First-principles data

C15 ScAl2, (311) facet / r2SCAN / WF 3.88 eV
Fe4Co (I4/m, No. 87) / r2SCAN / maximum atomic magnetic moment μ_max 2.82 μ_B / magnetic polarization J 2.51 T / abs(P(EF)) 47 % / lowest energy among non-FM spin configurations, referenced to FM 227 meV per magnetic atom
indium trichloride (C2/m, No. 12) / DD-RSH-CAM with spin-orbit coupling / theoretical lowest direct band-to-band transition energy minus band gap in DD-RSH-CAM 0.06 eV
ScHf15Ti16Al16 (P-3m1) / r2SCAN / compression modulus 111 GPa
Cs2Si2Se5 (C2/c, No. 15) / HSE06 / theoretical minimum direct band gap 3.54 eV / theoretical band gap with SOC 3.51 eV
IrTaO4 (Cmmm, No. 65) / r2SCAN / net spin moment 0.00 μ_B/atom
LaCuW2O8 (P-1, No. 2) / DD-r²SCANH with spin-orbit coupling / theoretical bandgap energy 3.11 eV
C2HN7O6 (P21/c, No. 14), (001) facet / r²SCAN+rVV10 / surface formation energy 0.21 J m-2
Mn2Fe3 (C2/c, No. 15), (11-3) facet / r2SCAN / WF 4.01 eV
Ba2NiSn6 (P-3m1), (0001) surface, no spin / r2SCAN / WF 3.29 eV
BaTeO3 (P21/m) / HSE06 / theoretical minimum direct band gap 3.90 eV; vs lab value: smallest direct gap 3.8 eV (powder, diffuse reflectance)
Nb3O (R-3c), (10-11) surface / r2SCAN / WF 3.63 eV
YFe5Al7 (Imm2) / r2SCAN / theoretical density 4.90 g/cm^3 / formation energy ΔEcp relative to the most competing phases -4 meV/atom / energy of cohesion 4.40 eV/atom / D(EF) 0.39 per eV per atom
Tb2SeF4 (R-3m) / r2SCAN / theoretical density 7.78 g/cm^3 / formation energy ΔEcp relative to the most competing phases 11 meV/atom
La2SbTe3 (P4/nmm), neutral Te vacancy / r²SCAN+rVV10 / vacancy-induced change in total magnetic moment 0.00 μ_B
BaZnAs2O7 (P21/c) / r2SCAN / theoretical density 4.78 g/cm^3 / formation energy ΔEcp relative to the most competing phases -5 meV/atom / energy of cohesion 4.55 eV/atom
Bi25O38 (P1, No. 1) / r2SCAN / atomic volume 17.4 Å^3/atom
α-mercury(II) sulfide, gold replacing mercury / the study of a defect (r²SCAN+rVV10, against HSE06's band edges, with one trapped carrier's self-interaction removed) / defect formation energy for a midgap Fermi level, minimized over the allowed atomic chemical potentials 0.53 eV
MgCd2ZnTe4 (I-4) / r²SCANh / net spin moment 0.00 μ_B/atom
Ti2AlN (P63/mmc, No. 194), (0001) facet / RPBE / energy of hydrogen adsorption with the revised Perdew–Burke–Ernzerhof (RPBE) functional -1.26 eV
Sc4CuGa3 (R-3m) / r2SCAN / net spin moment 0.00 μ_B/atom
pentasulfur hexanitride (C2/c, No. 15) / G0W0@r²SCAN / theoretical lowest direct energy gap at the G0W0 level including spin–orbit interaction 4.18 eV / theoretical Eg,dir − Eg (G0W0+SOC) 0.11 eV
LiCoSn4 (I4/mcm, No. 140) / PBEsol / heat of formation -0.20 eV/atom
CaPd4Si2 (P42/mnm, No. 136) / r2SCAN / heat of formation -0.77 eV/atom
Hf3IrCu2 (P-3m1, No. 164) / r2SCAN / heat of formation -0.49 eV/atom
CoPdSb2 (P-3m1, No. 164) / r2SCAN / shear modulus G 52 GPa / E-modulus 135 GPa
BiGaTe2 (R3m, No. 160) / r²SCAN+rVV10 / compression modulus 25 GPa
Ti3SnC (Cmcm, No. 63) / r2SCAN / theoretical density 5.91 g/cm^3 / formation energy ΔEcp relative to the most competing phases -28 meV/atom / energy of cohesion 5.69 eV/atom / D(EF) 0.54 per eV per atom
MoCr11Si24 (F222, No. 22) / r²SCANh / atomic volume 11.6 Å^3/atom
NiPd2 (I4/mmm, No. 139) / r2SCAN / average formation energy E_f for a vacancy set 1.32 eV
Pd3Te8 (R-3, No. 148) / r²SCAN+rVV10 / theoretical bandgap energy 0.00 eV
Ba3AlSb3 (Cmce, No. 64), (001) facet / the study of adsorption in HSE06 (starting from r²SCAN+rVV10's structures) / HSE06 adsorption energy of O 0.17 eV / HSE06 adsorption energy of S -0.98 eV / HSE06 adsorption energy of O relative to that of S 1.15 eV